Compound, Symmetry, Functional, Result, experiment
BaBiScHfS6, Pc, "HSEsol, of the electrons alone, at long wavelengths", refractive index n 2.867; optical birefringence 0.105, -
MnAlSi, I4mm, r2SCAN, "maximum directional lattice thermal conductivity at 300 K from the Boltzmann transport equation with r2SCAN 37.36 W m⁻¹ K⁻¹; κ_L(isotopically pure)/κ_L(natural) − 1 (r2SCAN, 300 K) 1.2 %", -
EuDy2Ta2WN6, Cmcm, r2SCAN, enthalpy of formation -1.4 eV atom⁻¹, -
Li3TaO4, C2/m, PBEsol, bulk modulus 93 GPa, -
Cs3Sc(PO4)2, P-3m1, HSE06, theoretical minimum direct band gap 6.19 eV, -
La2Sc3O7, C2/m, r2SCAN, theoretical density 5.62 g/cm^3; energy above the lowest-energy combination of other phases 63 meV per atom; cohesion energy 6.99 eV atom⁻¹; N(E_F) 0.11 per eV per atom, -
Hf2Zr2CN3, R-3m, r2SCAN, difference in %R between polarizations (λ = 532 nm) 5 points, -
CoBe4B, R3m, r2SCAN, rigidity modulus 207 GPa; Young modulus 457 GPa, -
germanium telluride, Pnma, r²SCAN+D4, mean atomic volume 29 Å³/atom, GeTe (Fm-3m): volume = 26.81 Å³/atom (diffraction)
InSbTe, P-3m1, r²SCAN+rVV10, rigidity modulus 16 GPa; Young modulus 44 GPa, -
AlCr12Rh7O48, R3, r²SCAN+U, rigidity modulus 30 GPa; Young modulus 69 GPa, -
Sc8N7, Fm-3m, PBEsol, theoretical energy gap 0.0 eV, -